We ran GGA-PBE on an isolated sheet of SnCdSeTe and found that its calculated lowest direct bandgap is 1.053 eV.
As measured, SiO2 (P42/mnm) has an optical gap of 8.75 eV (single crystal, 290 K, optical absorption threshold). When silica in I41/amd, #141 is calculated with PBE+D3, the calculated lowest direct bandgap is 6.344 eV.